{"compound": "Si2CO6", "space_group": "#5", "system": "(001) plane strained biaxially by +1.5%, remaining dimensions unchanged", "method": "hybrid DFT (HSE06)", "theoretical Eg^dir [eV]": 8.174}
{"compound": "HfPbO3", "space_group": "#140", "method": "hybrid DFT (HSE06)", "theoretical Eg^dir [eV]": 3.383, "experiment": "HfPbO3 (perovskite, Pbam): band gap = 3.4 eV (optical measurement)"}